Calculated properties

HSE06 run on Pd₅Se₄ (010) (P2₁/c, #14), film 9.2 angstroms in thickness finished: calculated band gap = 0.0 eV
HSE06 run on La₂Al₂Se, (112̄0) slab, approximately 9 Å thick, indexed in the ordered unit cell, with Lu on the outermost La sites finished: calculated band gap = 0.0 eV
PBEsol run on Ba₃La₆Co₂Cu (P3̄1m, #162) finished: calculated band gap = 0.0 eV
HISS run on AuCu₂In₄ (100) (C2/m, #12), film 7.1 angstroms in thickness finished: calculated band gap = 0.0 eV
HISS run on NdScO3 (Pnma) finished: calculated band gap = 6.7 eV [experiment: NdScO3 (Pnma): band gap 5.52 eV (film, ellipsometry)]
HSE06 run on Sc₅SnBi₄ (I4/m, #87) finished: calculated band gap = 0.0 eV
HSE06 run on RhNi₃ (100) (I4/mmm, #139), film 5.3 angstroms in thickness finished: calculated band gap = 0.0 eV
HSE06 run on ordered Si₀.₅Ge₀.₃Sn₀.₂ (Cm, #8) finished: calculated band gap = 0.6 eV
HSE06 run on ErRuAuSn (I4̄m2, #119) finished: calculated band gap = 0.0 eV
BEEF-vdW run on ordered InAs₀.₂₅Sb₀.₇₅ (C2/m, #12) finished: calculated band gap = 0.0 eV
HSE06 run on Fe2Co2Ni5Au3 (Cm) finished: calculated band gap = 0.0 eV
TM run on RbMoTeO₆ (112̄0) (P312, #149), film 10.7 angstroms in thickness finished: calculated band gap = 2.7 eV
PBEsol run on NbMnRuAl (F-43m) finished: calculated band gap = 0.0 eV
PBEsol run on IrRhZnSn, (110) film, about 9 Å thick, with Co for the outermost Ir finished: calculated band gap = 0.0 eV
PBEsol run on HfAuAg, (110) film, about 8 Å thick, with Hg for the outermost Ag finished: calculated band gap = 0.0 eV
HSEsol run on HfZrAuAg (110) (P4mm, #99), film 12.2 angstroms in thickness finished: calculated band gap = 0.0 eV
HSE06 run on ordered Zn₀.₁₂₅Cd₀.₁₂₅Hg₀.₇₅S₀.₅Te₀.₂₅Se₀.₂₅ (Cm, #8) finished: calculated band gap = 0.2 eV
HSE06 run on ordered YGa₁.₅Sc₀.₅N₃ (C2, #5) finished: calculated band gap = 2.6 eV
HSE06@PBE run on orthorhombic KCNS (010), film 6.6 angstroms in thickness finished: calculated band gap = 5.5 eV
vdW-DF3-opt1 run on Sn4S5 (I4/m) finished: calculated band gap = 0.0 eV
HISS run on Rb₂ZrBr₆, (111) slab, approximately 12 Å thick, indexed in the ordered unit cell, with Tl on the outermost Rb sites finished: calculated band gap = 4.4 eV
HSE06@PBE run on AlAs (110), film 12.1 angstroms in thickness finished: calculated band gap = 1.7 eV [experiment: bulk AlAs (F-43m): band gap 2.16 eV]
HISS run on Ti₂Pd₂Ag (100) (P4/mbm, #127), film 11.1 angstroms in thickness finished: calculated band gap = 0.0 eV
HSE06 run on MgSO₄ (100) (I4₁/amd, #141), film 9.9 angstroms in thickness finished: calculated band gap = 7.3 eV